Calculated properties

At the rev-vdW-DF2 level, Pb2VO8Se2Cl in P2_1, no. 4 shows an E_form of -1.4 eV/atom.
At the HSE level, Li2MoO3(TeO3) in P21/c shows a unit cell dimension a of 5.360 Å, a unit-cell parameter b of 13.167 Å, a lattice parameter c of 8.430 Å and a beta of 124.60 °.
According to optB88-vdW, CuSe3Br in Pmna has a polycrystalline shear modulus G of 11.9 GPa, a tensile modulus (isotropic) of 30.5 GPa, an effective isotropic Poisson ratio of 0.282, an elastic constant C11 of 71.8 GPa, an elastic constant C12 of 12.8 GPa and an elastic constant C13 of 22.6 GPa.
According to PBE0, SnSr2Se5 in P2_12_12, no. 18 has a unit cell dimension a of 12.124 Å, a unit-cell parameter b of 16.731 Å and a lattice parameter c of 8.732 Å. When SnSr2Se5 (P21212) is measured, a = 12.028, b = 16.541, c = 8.611 Å (293 K, diffraction, on the paper's own axes).
According to r2SCAN+rVV10, corrected for spin-orbit coupling, KSbSe2 in P-1, no. 2 has a calculated VBM–CBM gap of 1.6 eV.
According to MS2, Reuss's bound, as under hydrostatic pressure, rhombohedral Sb in R-3m has a K0 of 47 GPa. As measured, it has a bulk modulus of 38.3 GPa (298 K).
According to PBE0, sylvanite AuAgTe4 has a polycrystalline shear modulus G of 17.7 GPa, a tensile modulus (isotropic) of 44.2 GPa, an effective isotropic Poisson ratio of 0.249, an elastic constant C11 of 58.8 GPa, an elastic constant C12 of 21.7 GPa and an elastic constant C13 of 20.1 GPa.
According to GGA-PBE, Th2Se5 in Pbcn, no. 60 has a unit cell dimension a of 8.017 Å, a unit-cell parameter b of 10.770 Å and a lattice parameter c of 8.024 Å. As measured, Th2Se5 (Pbcn) has a = 7.922, b = 10.716, c = 7.938 Å (diffraction, on the paper's own axes).